Simulation summary

DFT-PBEsol gives Zn₂SeTe (space group P3m1) (biaxially strained by +1% in the (0001) plane) a lattice constant a of 4.168 Å, a lattice constant c of 6.745 Å, a density of 5.521 g/cm³, a mean distance to the nearest neighbour of 2.497 Å, a shortest distance from Te to its first shell of neighbours of 2.588 Å and a longest distance from Te to its first shell of neighbours of 2.627 Å.

DFT-PBE gives MgZnO2 (space group P-4m2) a lattice constant a of 3.282 Å, a lattice constant c of 4.548 Å, a density of 4.125 g/cm³, a mean distance to the nearest neighbour of 1.991 Å, a shortest distance from Zn to its first shell of neighbours of 2.007 Å and a longest distance from Zn to its first shell of neighbours of 2.007 Å.

DFT-PBE predicts that HfGe₂NbO₈ (space group C222) (uniaxial strain ε = -2.4% along [010]) has a lattice constant a of 5.541 Å, a lattice constant b of 9.955 Å, a lattice constant c of 5.541 Å, a density of 5.918 g/cm³, a mean distance to the nearest neighbour of 1.990 Å and a shortest distance from O to its first shell of neighbours of 1.972 Å.

DFT-PBEsol predicts that TiSiC₂ (space group P3m1) (biaxially strained by -1.5% in the (0001) plane) has a lattice constant a of 3.131 Å, a lattice constant c of 10.67 Å, a density of 3.666 g/cm³, a mean distance to the nearest neighbour of 1.923 Å, a shortest distance from C to its first shell of neighbours of 1.888 Å and a longest distance from C to its first shell of neighbours of 2.075 Å.

DFT-PBE gives pre-perovskite PbTiO₃ (biaxially strained by -0.75% in the (001) plane) a lattice constant a of 12.59 Å, a lattice constant c of 3.813 Å, a density of 6.666 g/cm³, a mean distance to the nearest neighbour of 1.931 Å, a shortest distance from O to its first shell of neighbours of 1.780 Å and a longest distance from O to its first shell of neighbours of 1.970 Å. Measurements on unstrained PbTiO3 (I4/m) find a = 12.385, c = 3.82 Å (293 K, synchrotron powder diffraction). Measurements on unstrained PbTiO3 (P4mm) find a density of 7.9 g/cm³ (single crystal).

DFT-PBEsol predicts that Pb2HfTaO6 (space group P4/mmm) has a lattice constant a of 4.079 Å, a lattice constant c of 8.144 Å, a density of 10.66 g/cm³, a mean distance to the nearest neighbour of 2.188 Å, a shortest distance from O to its first shell of neighbours of 1.988 Å and a longest distance from O to its first shell of neighbours of 2.084 Å.

DFT-PBE gives Li₂Fe₃TeO₈ (space group P6₃mc) (external pressure of 3 GPa) a lattice constant a of 5.867 Å, a lattice constant c of 9.854 Å, a density of 4.941 g/cm³, a mean distance to the nearest neighbour of 1.938 Å, a shortest distance from O to its first shell of neighbours of 1.832 Å and a longest distance from O to its first shell of neighbours of 2.086 Å.

PBE+U gives SrVOF₄ (space group Fdd2) a lattice constant a of 7.913 Å, a lattice constant b of 27.14 Å and a lattice constant c of 7.244 Å.

DFT-r2SCAN gives Co₄GeSi₃ (space group R3) (external pressure of 6 GPa) a lattice constant a of 6.203 Å, a lattice constant c of 7.651 Å, a density of 7.672 g/cm³, a mean distance to the nearest neighbour of 2.296 Å, a shortest distance from Co to its first shell of neighbours of 2.285 Å and a longest distance from Co to its first shell of neighbours of 2.737 Å.

DFT-r2SCAN gives delafossite CuTaN₂ (biaxially strained by -1.6% in the (101̄0) plane) a lattice constant a of 3.153 Å, a lattice constant c of 17.16 Å, a density of 9.312 g/cm³, a mean distance to the nearest neighbour of 1.885 Å, a shortest distance from Ta to its first shell of neighbours of 2.080 Å and a longest distance from Ta to its first shell of neighbours of 2.098 Å. As measured, unstrained CuTaN2 (R-3m) has a = 3.136, c = 17.438 Å (293 K, diffraction).

DFT-PBEsol gives Na2CdGeO4 (space group I-4m2) (at 3 GPa) a lattice constant a of 4.381 Å, a lattice constant c of 9.346 Å, a density of 5.462 g/cm³, a mean distance to the nearest neighbour of 2.054 Å and a mean distance from the Ge site to its 6 nearest neighbours of 2.054 Å.

DFT-PBEsol gives TiMnSi₂ (space group P2₁) (uniaxial strain ε = -0.5% along [001]) a lattice constant a of 4.653 Å, a lattice constant b of 4.766 Å, a lattice constant c of 4.637 Å, a density of 5.138 g/cm³, a mean distance to the nearest neighbour of 2.360 Å and a shortest distance from Mn to its first shell of neighbours of 2.261 Å.

PBE+D3(BJ) predicts that SrHgPBr (space group Pmm2) (uniaxial strain ε = +2% along [010]) has a lattice constant a of 4.516 Å, a lattice constant b of 6.036 Å, a lattice constant c of 4.378 Å, a density of 5.553 g/cm³, a mean distance to the nearest neighbour of 2.772 Å and a shortest distance from Br to its first shell of neighbours of 3.124 Å.

DFT-PBEsol gives PbSi₅C₃Ge₃ (space group P3m1) a lattice constant a of 3.593 Å, a lattice constant c of 18.02 Å, a density of 4.960 g/cm³, a mean distance to the nearest neighbour of 2.084 Å, a shortest distance from Si to its first shell of neighbours of 1.871 Å and a longest distance from Si to its first shell of neighbours of 2.374 Å.

PBE+U predicts that GdEu₂Ni₇B₂ (space group P6₃/mmc) has a lattice constant a of 5.151 Å and a lattice constant c of 14.63 Å.

DFT-PBEsol gives Ge₂SiN₄ (space group Cc) (biaxially strained by +3% in the (100) plane) a lattice constant a of 6.626 Å, a lattice constant b of 9.732 Å, a lattice constant c of 5.961 Å, a density of 4.897 g/cm³, a mean distance to the nearest neighbour of 1.799 Å and a shortest distance from Ge to its first shell of neighbours of 1.836 Å.

DFT-PBEsol predicts that TlBi (space group Pm-3m) has a lattice constant a of 3.891 Å, a density of 11.65 g/cm³, a mean distance to the nearest neighbour of 3.369 Å and a shortest distance from Bi to another atom of 3.369 Å. In the lab, TlBi (Pm-3m) shows a = 3.988 Å (CsCl type (B2)).

DFT-PBE gives Tl6NbAsSe8 (space group P-43m) a lattice constant a of 8.031 Å, a density of 6.495 g/cm³, a mean distance to the nearest neighbour of 2.728 Å, a shortest distance from Se to its first shell of neighbours of 2.373 Å and a longest distance from Se to its first shell of neighbours of 2.420 Å.

DFT-PBEsol gives MnFePtNi₅ (space group P4/mmm) a lattice constant a of 3.587 Å, a lattice constant c of 7.103 Å, a density of 10.89 g/cm³, a mean distance to the nearest neighbour of 2.502 Å, a shortest distance from Mn to its first shell of neighbours of 2.491 Å and a longest distance from Mn to its first shell of neighbours of 2.536 Å.

DFT-r2SCAN gives Ta₂WMo₃ (space group Amm2) a lattice constant a of 3.195 Å, a lattice constant b of 4.585 Å, a lattice constant c of 13.45 Å, a density of 14.04 g/cm³, a mean distance to the nearest neighbour of 2.723 Å and a shortest distance from Ta to its first shell of neighbours of 2.779 Å.

DFT-PBE gives Co12Ni8B6Sb3 (space group Fm-3m) a lattice constant a of 10.66 Å.

DFT-r2SCAN gives Ni₈GeSi₇ (space group Pm) (biaxially strained by -3% in the (100) plane) a lattice constant a of 5.328 Å, a lattice constant b of 3.228 Å, a lattice constant c of 10.88 Å, a density of 6.556 g/cm³, a mean distance to the nearest neighbour of 2.267 Å and a shortest distance from Ni to its first shell of neighbours of 2.251 Å.

DFT-PBE predicts that RuFe₂Ni (space group P4/mmm) (external pressure of 20 GPa) has a lattice constant a of 2.944 Å, a lattice constant c of 5.143 Å, a density of 10.11 g/cm³, a mean distance to the nearest neighbour of 2.408 Å, a shortest distance from Ni to its first shell of neighbours of 2.395 Å and a longest distance from Ni to its first shell of neighbours of 2.944 Å.

DFT-PBE predicts that Mn₂TlSb₂ (space group Iba2) has a lattice constant a of 7.430 Å, a lattice constant b of 8.694 Å and a lattice constant c of 7.745 Å.

PBE+D3(BJ) predicts that PbSiCl₆ (space group C2) (uniaxial strain ε = +2.4% along [100]) has a lattice constant a of 6.845 Å, a lattice constant b of 11.81 Å, a lattice constant c of 6.099 Å, a density of 3.288 g/cm³, a mean distance to the nearest neighbour of 2.313 Å and a shortest distance from Cl to its first shell of neighbours of 2.214 Å.

DFT-PBEsol gives SiGe5N8 (space group Cc) a lattice constant a of 8.162 Å, a lattice constant b of 14.06 Å, a lattice constant c of 5.899 Å, a density of 4.936 g/cm³, a mean distance to the nearest neighbour of 1.799 Å and a β of the conventional cell of 90.11 °.

DFT-r2SCAN predicts that Cd4SeTe3 (space group Cm) (-1.2% biaxial strain in the (100) plane) has a lattice constant a of 16.98 Å, a lattice constant b of 4.511 Å, a lattice constant c of 7.794 Å, a density of 5.708 g/cm³, a mean distance to the nearest neighbour of 2.742 Å and a shortest distance from Te to its first shell of neighbours of 2.794 Å.

DFT-PBEsol gives Mo6MnSe8 (space group R-3) a lattice constant a of 9.482 Å, a lattice constant c of 11.14 Å, a density of 7.250 g/cm³ and a mean distance to the nearest neighbour of 2.510 Å.

DFT-r2SCAN predicts that In₆Ga₂Te₇S (space group Amm2) (external pressure of 1 GPa) has a lattice constant a of 6.871 Å, a lattice constant b of 11.83 Å, a lattice constant c of 11.86 Å, a density of 6.043 g/cm³, a mean distance to the nearest neighbour of 2.823 Å and a shortest distance from In to its first shell of neighbours of 2.495 Å.

DFT-PBE gives TaNb₃N₄ (space group P6̄m2) (biaxially strained by -0.75% in the (0001) plane) a lattice constant a of 2.935 Å, a lattice constant c of 11.58 Å, a density of 9.912 g/cm³, a mean distance to the nearest neighbour of 2.226 Å, a shortest distance from Ta to its first shell of neighbours of 2.225 Å and a longest distance from Ta to its first shell of neighbours of 2.225 Å.

DFT-PBE predicts that Ca₂Mn₂N (space group P4/mmm) (biaxially strained by +0.5% in the (001) plane) has a lattice constant a of 5.086 Å, a lattice constant c of 3.738 Å, a density of 3.505 g/cm³, a mean distance to the nearest neighbour of 2.396 Å, a shortest distance from Mn to its first shell of neighbours of 1.869 Å and a longest distance from Mn to its first shell of neighbours of 3.156 Å.

DFT-PBE predicts that B2 TiCo (space group Pm-3m) (remark: doubtful) has a lattice constant a of 2.971 Å, a density of 6.765 g/cm³, a mean distance to the nearest neighbour of 2.573 Å, a shortest distance from Ti to its first shell of neighbours of 2.573 Å and a longest distance from Ti to its first shell of neighbours of 2.573 Å. When it is measured, a = 2.993 Å (B2).